First-principles data

## Co (cobalt), (001) surface slab, thickness of about 12 Å, with substitution of the outermost Co by Ni
PBE results
workfunction: 4.79 eV

## Rh₃Ir₃HfAs₄ (Amm2, No. 38)
r2SCAN results
mean density of states in a window of roughly ±0.4 eV centred on EF: 0.473 states/eV per atom

## PbIn₆Sr₃As₅ (P31m, No. 157), near configuration
PBEsol results
remark: doubtful
total spin moment ms of the cell: 0.194 Bohr magnetons
maximum spin magnetic moment on a single atom: 0.020 Bohr magnetons
energy change ΔE on forming the pair from isolated defects: -0.184 eV

## TaN (P-62m), (10-10) surface, 16.5 Å film
PBE results
mean density of states in a window of roughly ±0.2 eV centred on EF: 0.249 states/eV per atom

## romarchite (tin monoxide)
MACE-MPA-0 (machine-learned potential) results
remark: doubtful: it includes the strain energy of another functional's geometry
formation energy from the elements: -1.39 eV atom⁻¹
experimental value: formation enthalpy = -286 kJ/mol (tetragonal)

## BaTiNi2Sb2 (R3m), (11-20) surface, 8.5 Å film
PBE results
remark: doubtful: it includes the strain energy of another functional's geometry
surface energy σ: 0.87 J m⁻²

## MgZn3Si4O12 (C2)
PBEsol results
formation energy from the elements: -2.42 eV atom⁻¹

## CoRh (P6̄m2, No. 187)
PBE results
remark: without LO-TO splitting
highest phonon wavenumber at q = 0 (without LO–TO splitting): 259 cm^-1

## ordered Mg₀.₇₅Zn₀.₂₅Se (P4̄3m, No. 215)
PBE results
D_calc: 3.617 g/cm^3
average nearest-neighbor distance: 2.538 Å
cell length a: 5.930 Å
mean separation ⟨d⟩ between zinc and its 4 closest neighbors: 2.508 Å
mean separation ⟨d⟩ between magnesium and its 4 closest neighbors: 2.588 Å

## Pd₂LaSb₂ (P4/nmm, No. 129), Pb at the Sb position (Pb_Sb) (4-fold site), dopant: Pb, 25%
WC results
mean density of states in a window of roughly ±0.4 eV centred on EF: 0.462 states/eV per atom

## Ge2AsP, sheet
LDA results
E_vac − E_VBM: 5.64 eV

## IrLaSi₃ (I4mm, No. 107), As at the Si position (As_Si) (5-fold site), 1 in every 15 substituted
rSCAN results
mean density of states in a window of roughly ±0.4 eV centred on EF: 0.294 states/eV per atom

## β-GaSe (P63/mmc), sheet, 3 layers
PBE0@PBE results
calculated minimum direct band gap: 2.673 eV
experimental value: bulk GaSe (P63/mmc): smallest direct gap = 1.97 eV (powder, diffuse reflectance)

## Sn2SSe (Amm2), sheet, 1 layer
LDA results
remark: doubtful
E_vac − E_VBM: 4.41 eV

## SrZn2Ag (P4/mmm), (110) surface, 9.7 Å film
PBEsol results
surface energy σ: 0.41 J m⁻²

## Mo (R-3m)
MACE-MPA-0 (machine-learned potential) results
average volume per atom: 15.6 Å3/atom
experimental value: Mo (Im-3m): volume = 15.58 Å³/atom (diffraction)

## AlCuNi(112̄0) surface (P3m1, No. 156), film thickness 5.4 Å
PBE results
surface energy σ: 1.42 J m⁻²

## PdTiSi₂(010) surface (P2₁/m, No. 11), film thickness 7.1 Å
LDA results
workfunction: 4.59 eV

## TaS₂ (tantalum disulfide), Br at the S position (Br_S) in a sheet, in-plane εxx = εyy = +1%, 1/24 substitution
WC results
mean density of states in a window of roughly ±0.4 eV centred on EF: 0.538 states/eV per atom

## SnSe₂ (tin diselenide) (I4̄2d, No. 122), (110) surface, film thickness 17.8 Å
HSE06@PBE results
E_vac − E_VBM: 6.79 eV

## Ge3Si5 (P3m1), Sb substituting for Si (site 3 of 5), 1 in 20
r²SCAN+rVV10 results
remark: doubtful: it includes the strain energy of another functional's geometry
substitutional energy: 1.02 eV

## Ni₂PtCoMo₄ (P4/mmm, No. 123)
r2SCAN results
net magnetic moment μ: 0.22 μB/atom

## ordered Zr₀.₅Ti₀.₅Si(010) surface (P2₁/m, No. 11), film thickness 3.7 Å
PBEsol results
mean density of states in a window of roughly ±0.2 eV centred on EF: 0.734 states/eV per atom

## CoNi2 (P-3m1), (0001) surface, 12.0 Å film
vdW-DF results
net magnetic moment μ: 1.00 μB/atom